Compound; Symmetry; System; Theory; Remark; Result; experiment
AuInO2; R-3m, No. 166; -; MACE-MPA-0 (machine-learned potential); -; formation energy -1.11 eV per atom; -
O3-NaFeO2; -; -; r2SCAN meta-GGA; not the ground state; net magnetic moment μ 1.25 μ_B/atom; saturation moment per atom 1.25 μB (in a saturating field, pulsed-field magnetization to 25 T)
Zr3VC3N; R3m, No. 160; -; optB86b-vdW; doubtful: it includes the strain energy of another functional's geometry; formation energy -1.10 eV per atom; -
C34H16; P21/c, No. 14; (001) in-plane biaxial strain of -1.5%; PBEsol+D3(BJ); -; hole eff. mass (directional harmonic avg.) 2.871 m_e; -
Li3AsO4; P-43n, No. 218; (001) in-plane biaxial strain of +1.5%; PBE0-1/3; -; "strong-absorption edge at α = 10 × 10⁴ cm⁻¹ 8.318 eV; reflectivity R(λ = 589 nm) 5.268 %; optical constant n at 589 nm 1.596; k at 589 nm 0.000; optical constant n at 193 nm 1.740; k at 193 nm 0.000"; -
HfCoGe; Pnma, No. 62; (010) in-plane biaxial strain of +4.5%; PET-OMat-S (machine-learned potential); -; "E_strained − E_unstrained 38.92 meV atom⁻¹; half-trace of the in-plane stress tensor (compression negative) 8.554 GPa"; -
CrPt9Cu2; P4/mmm, No. 123; -; HSE06 hybrid DFT; -; theoretical band gap 0.00 eV; -
BaAl2ZrO6; R32, No. 155; -; WC; -; average electron effective mass 1.01 m_e; -
Zn2SnPbAs2Sb2; C2, No. 5; -; PET-OMAD-S (machine-learned potential); -; V/N 28.5 Å³/atom; -
ZrS3; P21/m, No. 11; under uniaxial strain of -0.75% in the [001] direction; r²SCAN+rVV10; -; hole eff. mass (directional harmonic avg.) 0.721 m_e; unstrained ZrS3 (P21/m): hole mass 0.87 m_e (along b, nano-ARPES)
CoPt3Ni3; Imm2; on the lattice of CoAu3Ni3; GGA-PBEsol; -; "average nearest-neighbor distance ⟨dNN⟩ 2.552 angstrom; average distance from the Pt site to its first coordination shell 2.713 angstrom"; -
TiNi6As; P4/mmm, No. 123; -; SG4; -; DOS within ~0.2 eV of EF 0.546 states/eV per atom; -